Simulation summary

* cubic BaZrO3 (Pm-3m, cubic): GW (G0W0 from PBE) theoretical Eg 4.63 eV; vs measured: band gap 5.02 eV (powder, diffuse reflectance)
* Zr4CN3 (R-3m, rhombohedral), (0001)-plane biaxial strain: +1.2%: PW91 theoretical Eg 0.00 eV
* LuAlHfO5 (Amm2, orthorhombic): HSE06@PBE theoretical Eg 5.60 eV
* CaSrSn2O6 (I-42m): r2SCAN+rVV10 theoretical Eg 2.89 eV
* beta-FeB (Pnma, orthorhombic), (100)-plane biaxial strain: -2.4%: PBE theoretical Eg 0.00 eV; vs measured: unstrained FeB (Pnma): band gap 0 eV (a metal, no gap)
* Cd4HgTe5 (I-4, tetragonal), (001)-plane biaxial strain: +1%: PBEsol theoretical Eg 0.28 eV; vs measured: unstrained Cd4HgTe5 (alloy, F-43m): band gap 1.05 eV (300 K, optical transmission)
* rock-salt CaS (Fm-3m): GW (G0W0 from LDA) theoretical Eg 4.26 eV; vs measured: band gap 4.4 eV
* MoWSe4 (P-3m1), -1.2% uniaxial strain along [11-20]: GFN1-xTB (tight binding) theoretical Eg 0.98 eV; vs measured: Mo0.5W0.5Se2 (monolayer, P63/mmc): optical gap 1.57 eV (monolayer, 300 K, photoluminescence)
* sapphire (Al2O3), pressure: 5 GPa: PBEsol theoretical Eg 6.27 eV; vs measured: Al2O3 (α, R-3c) at ambient pressure: band gap 8.8 eV (direct)
* AgGaO2 (P63/mmc), on the lattice of AgAlO2: HSEsol theoretical Eg 2.32 eV; vs measured: unstrained AgGaO2 (α, delafossite, R-3m): band gap 2.38 eV
* LuTaO4 (P-4m2, tetragonal), pressure: 15 GPa: SCAN theoretical Eg 2.38 eV
* AuNiO2 (P63/mmc, hexagonal): RPBE theoretical Eg 0.00 eV